Simulation summary

r2SCAN+rVV10 predicts that Cl10Cs4Hg3 (I4/mmm) has a mean atomic volume of 31.1 A^3/atom.
r2SCAN meta-GGA predicts that HOSeY (P21/m) has a mean atomic volume of 16.8 A^3/atom.
r2SCAN meta-GGA predicts that Na2In2(HPO4)4·H2O (P-1) has a mean atomic volume of 11.3 A^3/atom.
r2SCAN+rVV10 gives ScSb (P63/mmc) a mean atomic volume of 25.7 A^3/atom. Measurements on ScSb (Fm-3m) find a volume of 25.05 Å³/atom (diffraction).
r2SCAN meta-GGA gives Al3CuTi6 (P21/m) a mean atomic volume of 16.0 A^3/atom.
r2SCAN meta-GGA predicts that CmWN3 (Ama2) has a mean atomic volume of 15.5 A^3/atom.
r2SCAN meta-GGA predicts that Al4CaS7 (Pmn21) has a mean atomic volume of 23.3 A^3/atom.
r2SCAN meta-GGA gives Ce6ClS5 (C2/m) a mean atomic volume of 24.4 A^3/atom.
r2SCAN meta-GGA predicts that Sm2SiO4Se (Pbcm) has a mean atomic volume of 14.8 A^3/atom.
r2SCAN+rVV10 predicts that ordered Sr3As1.5P0.5 (P21/c) has a mean atomic volume of 34.2 A^3/atom.
r2SCAN meta-GGA predicts that Cu3GaGe4Y2 (P-4m2) has a mean atomic volume of 17.3 A^3/atom.
r2SCAN+U+rVV10 gives Tl3Mn2Cl7 (I4/mmm) a mean atomic volume of 26.5 A^3/atom.